hybrid DFT (HSE06) gives NbWMo2 (P4/mmm) a calculated bandgap of 0.0 eV.
r2SCAN+D3(BJ) predicts that lutetium orthotantalate (LuTaO4) (P2/c) has a V/N of 12 Å³ per atom. When it is measured, the volume is 11.92 Å³/atom (diffraction).
vdW-DF-cx gives SrMg2Sn2 (I4/mmm) a formation enthalpy of -0.5 eV per atom.
optB86b-vdW predicts that SrSbAs (Cmcm) (remark: doubtful: it includes the strain energy of another functional's geometry) has a formation enthalpy of -0.8 eV per atom.